At the HSE06+D3(BJ) level, WMoS4 (#187) shows a volume per atom of 16.7 Å^3/atom.
According to PET-OMat-S (machine-learned potential), iron diantimonide (#140) has a volume per atom of 20.0 Å^3/atom. As measured, FeSb2 (Pnnm) has a volume of 20.32 Å³/atom (diffraction).
According to HSE06, PdTi5 (#65) (uniaxial strain ∥ [100]: +3%) has a volume per atom of 16.5 Å^3/atom.
At the PBEsol level, LiTlI2 (Cmcm) shows a volume per atom of 35.1 Å^3/atom.
At the r2SCAN level, θ-CuAl2 shows a volume per atom of 14.4 Å^3/atom. As measured, it has a volume of 14.96 Å³/atom (diffraction).
According to r2SCAN, In8PAs7 (#160) has a volume per atom of 28.1 Å^3/atom.
According to HSE03, Ga4NAs3 (#25) has a volume per atom of 19.6 Å^3/atom.
At the PBEsol level, NbLi3S3Te (#160) ((0001) plane strained biaxially by +2%) shows a volume per atom of 29.0 Å^3/atom.
At the r2SCAN level, Ti5W3 (Cmmm) shows a volume per atom of 16.2 Å^3/atom.
At the MACE-MPA-0 (machine-learned potential) level, FeSi-type AlPt (uniaxial strain ∥ [111]: +1.2%) shows a volume per atom of 14.7 Å^3/atom.
According to PBEsol, Hf2ZnC (P63/mmc) has a volume per atom of 15.9 Å^3/atom.
At the HISS level, Al3Pd2Ag2 (#44) (remark: doubtful: it relaxed to a cell whose proportions differ from the given one's by over 8%) shows a volume per atom of 15.5 Å^3/atom.
According to PET-OMat-S (machine-learned potential), CuAu2 (#139) has a volume per atom of 15.9 Å^3/atom.
At the r2SCAN level, In2Zn2CdO6 (#160) (at p = 5 GPa) shows a volume per atom of 13.0 Å^3/atom.
At the r²SCANh level, HgMgGe2As4 (#82) shows a volume per atom of 24.8 Å^3/atom.
At the HSE06 level, Gd2Ir3Ga (R-3m) shows a volume per atom of 18.0 Å^3/atom.
According to SevenNet-l3i5 (machine-learned potential), Lu2OSeF2 (R-3m) (-1% biaxial strain in the (11-20) plane) has a volume per atom of 14.7 Å^3/atom.
According to r2SCAN, Zn2BN2Cl (#15) has a volume per atom of 14.0 Å^3/atom.
At the PET-OMAD-S (machine-learned potential) level, dibarium germanate (#139) shows a volume per atom of 14.7 Å^3/atom.
At the PET-OMAD-S (machine-learned potential) level, Al6P5As (#21) (at p = 3 GPa) shows a volume per atom of 20.1 Å^3/atom.
According to PBEsol, BaLaTeS (C2/m) has a volume per atom of 31.6 Å^3/atom.
At the r²SCAN+D3(BJ) level, BaSrCaB2O6 (Cm) shows a volume per atom of 13.1 Å^3/atom.
According to GFN1-xTB (tight binding), Ga4AlPAs4 (R3m) has a volume per atom of 23.3 Å^3/atom.
At the SevenNet-l3i5 (machine-learned potential) level, Ru2YGeSi (#42) shows a volume per atom of 17.4 Å^3/atom.
At the PET-OMat-S (machine-learned potential) level, CdBeO2 (#122) (at p = 12 GPa) shows a volume per atom of 10.0 Å^3/atom.
At the HSE06 level, AlInPAs (#25) (uniaxial strain ∥ [001]: +0.75%) shows a volume per atom of 24.3 Å^3/atom.
According to HSE06, α-cristobalite germanium(IV) oxide has a volume per atom of 15.6 Å^3/atom. In experiments on GeO2 (P42/mnm), the volume is 9.26 Å³/atom (diffraction).
According to r2SCAN, Hg2PbS3 (#9) has a volume per atom of 27.5 Å^3/atom.
According to PBEsol, AuCu2PSe4 (I-42m) has a volume per atom of 21.1 Å^3/atom.
According to PBEsol, Li2Rb2TeSe (#74) (uniaxial strain ∥ [001]: +2%) has a volume per atom of 29.0 Å^3/atom.
At the SevenNet-0 (machine-learned potential) level, HfZr2TiN4 (Pmmm) shows a volume per atom of 11.6 Å^3/atom.
At the r2SCAN level, AlBN2 (P-4m2) (-1.5% uniaxial strain along [100]) shows a volume per atom of 7.9 Å^3/atom.